zinc-blende AlSb
functional: mBJ
calculated lowest direct bandgap: 2.220 eV
measured: smallest direct gap 2.15 eV

K2PdBr4 in P4/mmm, at the lattice parameters of K2PdCl4
functional: PBE0@PBE
calculated lowest direct bandgap: 3.086 eV
measured: unstrained K2PdBr4 (P4/mmm): optical gap 1.82 eV (single crystal, 8 K, optical absorption)

Cd2SSe in P3m1
functional: PW91
calculated lowest direct bandgap: 0.759 eV

YNiSb in F-43m
functional: PBE
calculated lowest direct bandgap: 1.199 eV

rock-salt LiCl in Fm-3m, -3% biaxial strain in the (110) plane
functional: LDA
calculated lowest direct bandgap: 6.185 eV
measured: unstrained LiCl (rock-salt, Fm-3m): band gap 9.5 eV (approximate)

CaC2-I, under uniaxial strain of +1.5% in the [110] direction
functional: PBE0@PBE
calculated lowest direct bandgap: 4.499 eV

cubic SrF2, at 10 GPa
functional: SCAN
calculated lowest direct bandgap: 8.202 eV

Ag2HgI4 in P-42m
functional: r²SCAN
calculated lowest direct bandgap: 1.398 eV
measured: Ag2HgI4 (I-4): band gap 2.45 eV (nanostructure, diffuse reflectance)